First-principles data

According to DFT (r2SCAN), IrPS [Pmn21] has a calculated band gap of 1.5 eV. According to PET-OMat-S (machine-learned potential), A15 V3Ge [Pm-3n, No. 223] (biaxially strained by -3% in the (001) plane) has a volume of 13 Å³ per atom. Measurements on unstrained V3Ge (Pm-3n) find a volume of 13.61 Å³/atom (diffraction). According to PET-OMat-S (machine-learned potential), tellurium trioxide (TeO3) [R-3c, No. 167] has a volume of 12 Å³ per atom. In experiments on TeO3 (R-3c), the volume is 11.27 Å³/atom (diffraction). At the MACE-MPA-0 (machine-learned potential) level, MgZn2O3 [P-3m1] shows a formation energy of -1.9 eV per atom. At the DFT (PBEsol) level, aluminum gallium sulfide (AlGaS3) [R32, No. 155] shows a density of 3.655 g/cm³, a mean distance to the nearest neighbour of 2.379 Å, a lattice constant a of 6.077 Å, a lattice constant c of 16.44 Å and a mean distance from the S site to its 4 nearest neighbours of 2.432 Å. According to PET-OMat-S (machine-learned potential), titanium selenide (Ti3Se4) [C2/m, No. 12] (+4.5% shear, axes [001] and [010]) has an energy relative to the unstrained cell of 4.844 meV/atom and a shear stress of 1.747 GPa. At the CHGNet 0.3.0 (machine-learned potential) level, delta-tungsten carbide (using the WN cell parameters) shows a lowest optical phonon at the zone centre (negative if imaginary) of 389.2 cm⁻¹. At the DFT (PBE) level, scandium strontium tantalum oxide (ScSr2TaO6) [Pmm2, No. 25] (remark: doubtful) shows a longest distance from Ta to its first shell of neighbours of 2.100 Å. According to WC, bismuth aluminum iron oxide (Bi2AlFeO6) [R3, No. 146] (remark: not the ground state; doubtful: it includes the strain energy of another functional's geometry) has a formation energy of -1.7 eV per atom. At the DFT (PBE) level, 2H-SiC [P63mc] (+2.4% biaxial strain in the (10-10) plane, other dimensions held) shows a hole mass (harmonic mean over directions) of 0.643 m_e. In experiments on unstrained SiC (α, hexagonal, P63mc), the hole mass is 1 m_e. At the PET-OMat-S (machine-learned potential) level, cadmium manganese telluride (CdMnTe2) [P4/mmm, No. 123] (remark: not the ground state) shows a volume of 27 Å³ per atom. According to DFT (PBEsol), indium gallium oxide (InGaO3) [Cm, No. 8] (uniaxial [010] strain of +1.5%) has a longest distance from Ga to its first shell of neighbours of 2.102 Å and a mean transverse strain of -0.399 %. At the rVV10 level, a two-dimensional (2D) nanosheet of carbon (C) (+3% equibiaxial in-plane strain) shows a calculated band gap of 0.0 eV. At the DFT (PBEsol) level, ordered Ta0.5Nb0.5N [P-6, No. 174] (uniaxial [0001] strain of +3%) shows a lattice constant a of 5.150 Å, a lattice constant c of 5.953 Å, a density of 11.00 g/cm³, a mean distance to the nearest neighbour of 2.074 Å, a shortest distance from Nb to its first shell of neighbours of 2.175 Å and a longest distance from Nb to its first shell of neighbours of 2.181 Å. According to DFT (PBE), ordered Sn0.25Si0.75O2 [C2, No. 5] (biaxially strained by +1% in the (001) plane) has a longest distance from Si to its first shell of neighbours of 1.641 Å and a strain normal to the (001) plane of -0.099 %. According to PET-MAD-S 1.6 (machine-learned potential), ordered Zr5Al0.5Ga0.5Sb3 [P-31m, No. 162] has a lowest optical phonon at the zone centre (negative if imaginary) of 69.18 cm⁻¹. At the DFT (PBE) level, Ga5Al2P2As5 [R3m, No. 160] (+3% axial strain along [1-100] at fixed cross-section) shows a mean distance to the nearest neighbour of 2.458 Å, a shortest distance from Al to its first shell of neighbours of 2.449 Å and a longest distance from Al to its first shell of neighbours of 2.505 Å. According to DFT (PBE), TiZr2Si [R-3m] (remark: not the ground state) has a calculated band gap of 0.0 eV. According to DFT (PBE), yttrium gallium nitride (YGa2N3) [P-3m1, No. 164] has an electron effective mass of 0.29 electron masses. At the DFT (PBE) level, Zr3Si5C8 [P3m1, No. 156] (+2% axial strain along [0001] at fixed cross-section) shows a mean distance to the nearest neighbour of 1.976 Å, a shortest distance from C to its first shell of neighbours of 1.892 Å and a longest distance from C to its first shell of neighbours of 2.127 Å. According to DFT (PBEsol), WMo2 [Fmmm] has a calculated band gap of 0.0 eV. At the DFT (PBEsol) level, ordered Na0.75Li0.25FeS2 [P1, No. 1] shows a largest spin moment on one atom of 3.059 μB. At the DFT (r2SCAN) level, AlNbO4 [P-4m2] (remark: doubtful) shows a hole mass (harmonic mean over directions) of 1.072 m_e. At the PET-OMat-S (machine-learned potential) level, D88 Zr5Si3 shows a volume of 19 Å³ per atom. In experiments on Zr5Si3 (P63/mcm), the volume is 18.71 Å³/atom (diffraction).